Calculated properties

With r²SCAN+U, we obtain for Fe5O7 (Cm) a highest mode slope of 4.7 cm-1/GPa, a highest mode Gruneisen parameter of 1.34, a least Gruneisen parameter of modes from 50 cm-1 of 0.83 and a bulk modulus of 191 GPa.
With r²SCAN+rVV10, we obtain for stannite Cu2CdGeTe4 a highest mode slope of 5.9 cm-1/GPa, a highest mode Gruneisen parameter of 1.41, a least Gruneisen parameter of modes from 50 cm-1 of -0.3 and a bulk modulus of 54 GPa.
With r²SCAN+U, we obtain for Ca3Co2O6 (C2/c) a highest mode slope of 4.4 cm-1/GPa, a highest mode Gruneisen parameter of 0.97, a least Gruneisen parameter of modes from 50 cm-1 of -2.2 and a bulk modulus of 143 GPa. Experiment gives Ca3Co2O6 (R-3c) a bulk modulus of 154 GPa (powder, 295 K, synchrotron XRD in a diamond anvil cell to 32 GPa).
Calculations on FeNbF6 (P-1) with r²SCAN+U yield a highest mode slope of -6.6 cm-1/GPa, a highest mode Gruneisen parameter of -0.11, a least Gruneisen parameter of modes from 50 cm-1 of -1.2 and a bulk modulus of 11 GPa.
With r²SCAN, we obtain for TaW (Imma) a highest mode slope of 1.8 cm-1/GPa, a highest mode Gruneisen parameter of 2.22, a least Gruneisen parameter of modes from 50 cm-1 of 1.2 and a bulk modulus of 255 GPa.
With r²SCAN, we obtain for CuMg2V2O8 (P21/c) a highest mode slope of 1.8 cm-1/GPa, a highest mode Gruneisen parameter of 0.20, a least Gruneisen parameter of modes from 50 cm-1 of -0.2 and a bulk modulus of 108 GPa.
Calculations on trigonal YOF with r²SCAN yield a highest mode slope of 2.8 cm-1/GPa, a highest mode Gruneisen parameter of 0.83, a least Gruneisen parameter of modes from 50 cm-1 of 0.83 and a bulk modulus of 146 GPa.
With r²SCAN+U, we obtain for Ni3O4 (Cmmm) a highest mode slope of 1.7 cm-1/GPa, a highest mode Gruneisen parameter of 0.44, a least Gruneisen parameter of modes from 50 cm-1 of 0.35 and a bulk modulus of 163 GPa.
With r²SCAN, we obtain for Fe2Co3Ge (P-3m1) a highest mode slope of 2.6 cm-1/GPa, a highest mode Gruneisen parameter of 2.00, a least Gruneisen parameter of modes from 50 cm-1 of 0.85 and a bulk modulus of 205 GPa.
With r²SCAN+U, we obtain for MoF3 (R-3c) a highest mode slope of -2.3 cm-1/GPa, a highest mode Gruneisen parameter of -0.08, a least Gruneisen parameter of modes from 50 cm-1 of -0.25 and a bulk modulus of 22 GPa.
Calculations on Mg6SeS5 (C2/m) with r²SCAN yield a highest mode slope of 4.4 cm-1/GPa, a highest mode Gruneisen parameter of 0.93, a least Gruneisen parameter of modes from 50 cm-1 of 0.9 and a bulk modulus of 77 GPa.
Calculations on chalcopyrite-ordered GaSb0.5As0.5 with r²SCAN+rVV10 yield a highest mode slope of 5.8 cm-1/GPa, a highest mode Gruneisen parameter of 1.46, a least Gruneisen parameter of modes from 50 cm-1 of -1.3 and a bulk modulus of 64 GPa.
With r²SCAN, we obtain for LaCoIn5 (P4/mmm) a highest mode slope of 6.2 cm-1/GPa, a highest mode Gruneisen parameter of 2.18, a least Gruneisen parameter of modes from 50 cm-1 of 1.4 and a bulk modulus of 64 GPa.
With r²SCAN, we obtain for PrIr2Ge2 (P4/nmm) a highest mode slope of 3.4 cm-1/GPa, a highest mode Gruneisen parameter of 2.04, a least Gruneisen parameter of modes from 50 cm-1 of 0.2 and a bulk modulus of 167 GPa.
Calculations on CaAu (Cmcm) with r²SCAN yield a highest mode slope of 5.5 cm-1/GPa, a highest mode Gruneisen parameter of 1.50, a least Gruneisen parameter of modes from 50 cm-1 of 1.0 and a bulk modulus of 52 GPa.
With r²SCAN, we obtain for BaCdO2 (Pnma) a highest mode slope of 7.4 cm-1/GPa, a highest mode Gruneisen parameter of 1.42, a least Gruneisen parameter of modes from 50 cm-1 of 0.3 and a bulk modulus of 93 GPa.